Compound  Symmetry  System  Functional  Remark  ω_max(Γ) [1/cm]  experimental value
BaMnO2  No. 63  -  DFT (r2SCAN)  without LO-TO splitting  538  -
CaGa2O4 (monocalcium gallate)  No. 4  -  DFT (r2SCAN)  without LO-TO splitting  787  -
CuAl3  No. 223  -  DFT (LDA)  without LO-TO splitting  529  -
PdNi2Ga  No. 123  under biaxial strain of +1.6% in the (110) plane, other dimensions fixed  DFT (r2SCAN)  without LO-TO splitting  245  -
ordered Mg0.5Zn0.5Sr  No. 123  -  MACE-MPA-0 (machine-learned potential)  without LO-TO splitting  149  -
Na2InBiCl6  No. 146  -  DFT (PBEsol)  without LO-TO splitting  243  -
TiZrTa2N4  No. 25  -  DFT (PBEsol)  without LO-TO splitting  693  -
InAlB2P4  Pm  -  DFT (PBEsol)  without LO-TO splitting  717  -
Cs2Na2Mg4SbAs3  No. 107  under biaxial strain of -3.6% in the (001) plane, other dimensions fixed  DFT (r2SCAN)  without LO-TO splitting  365  -
VCo  No. 221  -  DFT (LDA)  without LO-TO splitting  207  -
Ba5Mg  No. 189  -  DFT (PBEsol)  without LO-TO splitting  112  -
C40 CrSi2  P6222  -3% biaxial strain in the (0001) plane, other dimensions held  hybrid DFT (HSE06)  without LO-TO splitting  551  CrSi2 (P6222): highest zone-centre phonon 456 cm⁻¹ (the highest Raman-active mode, at 295 K, by Raman spectroscopy, on a single crystal)
AlPGeS  No. 156  -  DFT (LDA)  without LO-TO splitting  448  -
CaGe2Te3  No. 71  -  PET-OMat-S (machine-learned potential)  without LO-TO splitting  200  -
LaIr2Zn2B  No. 123  -  MACE-MPA-0 (machine-learned potential)  without LO-TO splitting  553  -
RbCdClBr2  No. 11  ε_biax = +0.75% in the (001) plane  DFT (r2SCAN)  without LO-TO splitting  256  -
Ba2SnPbO6  C2/m  -  MACE-MPA-0 (machine-learned potential)  without LO-TO splitting  638  -
ordered Cd0.2Zn0.8O  No. 160  under biaxial strain of +3% in the (0001) plane, other dimensions fixed  DFT (r2SCAN)  without LO-TO splitting  542  -
half-Heusler HfPtGe  -  +3.6% [001] uniaxial strain, lateral dimensions fixed  DFT (PBEsol)  without LO-TO splitting  175  -
ordered Sc0.5Ga0.5N  No. 8  +2% [010] uniaxial strain  DFT (PBEsol)  without LO-TO splitting  689  -
RbAu2PTe4  No. 23  -  hybrid DFT (HSE06)  without LO-TO splitting  373  -
SeOF2  P21/m  at 2 GPa  PBEsol+D3  without LO-TO splitting  929  -
Mg3SSeTe  No. 8  -  DFT (PBEsol)  without LO-TO splitting  327  -
InSb  R-3m  -  SevenNet-0 (machine-learned potential)  without LO-TO splitting  49  InSb (zincblende, F-43m): highest zone-centre phonon 179.6 cm⁻¹ (300 K, polarized micro-Raman)